MgZn2Te3 in P-4m2, [100], [001] shear strain component = +2.25% by DFT (PBE) => average electron effective mass 0.12 mₑ
monoclinic NiP2 in C2/c by DFT (PBEsol) => volume 14.2 Å^3/atom; vs experiment: volume = 14.50 Å³/atom (diffraction)
SrO in P4/nmm by PBE+D3(BJ) (remark: doubtful: the cell is unstable against strain in DFT) => elastic constant C11 -33.75 GPa, elastic constant C12 250.3 GPa, elastic constant C13 -13.63 GPa, elastic constant C33 69.81 GPa, elastic constant C44 4.49 GPa
Mg2ZnO3 in P-3m1, (0001)-plane biaxial strain: +1.2% by DFT-LDA => ε⊥ (normal to the (0001) plane) -0.678 %